DFT results

At the revPBE level, ordered FeAs$_{0.5}$Sb$_{0.5}$ in Amm2, #38 shows a DOS within ~0.4 eV of E$_F$ of 0.937 states/eV per atom, a spin polarization around the Fermi energy of -40.98 % and a largest on-site spin moment of 1.421 μ_B.

According to PET-OMat-S (machine-learned potential), Rb$_2$CdSnIBr$_5$ in Pmmm, #47 has a volume of 39 A^3/atom.

According to PBE+D3(BJ), ordered GaTe$_{0.5}$Se$_{0.5}$ in P$\bar{6}$m2, #187 has a volume of 27 A^3/atom.

According to DFT-PBE, Pb$_2$ZrHfO$_6$ (lead zirconium hafnium oxide) in P4mm, #99 has a density ρ of 8.791 g/cc, a mean nearest-neighbour distance of 2.148 Å, a lattice constant a of 5.878 Å, a c-axis lattice parameter of 4.265 Å and an avg. 1NN shell distance (Hf site) of 1.991 Å.

According to PET-MAD-S 1.6+D3(BJ) (machine-learned potential), AlPS4 in P-42c (remark: without LO-TO splitting) has an ω$_{max}$(Γ) of 591 cm^-1.

According to DFT-r2SCAN, WTiO$_4$ (tungsten titanium oxide) in Pmmm, #47 (under biaxial strain of +3% in the (100) plane) has a lattice constant a of 2.790 Å, a b of 6.962 Å, a c-axis lattice parameter of 6.978 Å, a density ρ of 7.245 g/cc, a mean nearest-neighbour distance of 1.990 Å and a smallest first-neighbour distance of tungsten of 1.980 Å.

At the DFT-PBEsol level, 4H-Cu (+1.5% strain applied along the [11$\bar{2}$0] axis) shows a total DOS at the Fermi energy of 0.301 states/eV per atom, an average Fermi velocity of 9.977 10⁵ m/s, a strain-induced change in total energy of 1.001 meV atom⁻¹ and a σ$_{uniaxial}$ (tensile > 0) of 2.347 GPa.

At the DFT-PBEsol level, GaN (gallium nitride) (under biaxial strain of +0.75% in the (0001) plane) shows a strain-induced change in total energy of 1.608 meV atom⁻¹ and a half-trace of the in-plane stress tensor (compression negative) of 3.134 GPa.

In experiments on unstrained Ni4B3 (Pnma), the volume is 8.36 Å³/atom (diffraction). According to DFT-PBEsol, orthorhombic Ni$_4$B$_3$ (under biaxial strain of -1% in the (001) plane) has a volume of 8 A^3/atom.

At the mBJ level, CsAuTe in Pmma (-3.6% biaxial strain in the (001) plane, other dimensions held) shows a calculated smallest valence-to-conduction band gap at the same k-point of 1.804 eV.

At the GFN1-xTB (tight binding) level, ordered Ge$_{0.625}$Si$_{0.375}$ in Cm, #8 (under biaxial strain of +2% in the (001) plane) (remark: doubtful: the gap is so narrow that the bands may be crossed or inverted) shows a calculated smallest valence-to-conduction band gap at the same k-point of 0.287 eV.

According to DFT-PBE, CsCl-type RbBr in Pm-3m (+2.25% uniaxial strain along [110]) (remark: doubtful) has a harmonic average of the effective mass of holes over crystal directions of 1.304 mₑ.

At the DFT-PBEsol level, Hf$_3$Ru$_3$BiAsP in P$\bar{6}$, #174 (at 5 GPa) shows a lattice constant a of 6.612 Å, a c-axis lattice parameter of 3.860 Å, a density ρ of 13.11 g/cc, a mean nearest-neighbour distance of 2.529 Å, a smallest first-neighbour distance of phosphorus of 2.405 Å and a longest P–neighbour distance in the first coordination sphere of 2.640 Å.

At the r2SCAN+rVV10 level, SnWO$_5$ (tin tungsten oxide) in I4mm, #107 shows a m$_e$* of 1.34 mₑ.

At the DFT-r2SCAN level, KLiNb$_2$O$_6$ (potassium lithium niobium oxide) in R3, #146 (remark: doubtful: it includes the strain energy of another functional's geometry) shows an E$_f$ of -2.8 eV per atom.

At the rev-vdW-DF2 level, Ge8SSe7 in Pm (-1.2% uniaxial strain along [010]) shows a strain-induced change in total energy of 0.557 meV atom⁻¹ and a σ$_{uniaxial}$ (tensile > 0) of -0.635 GPa.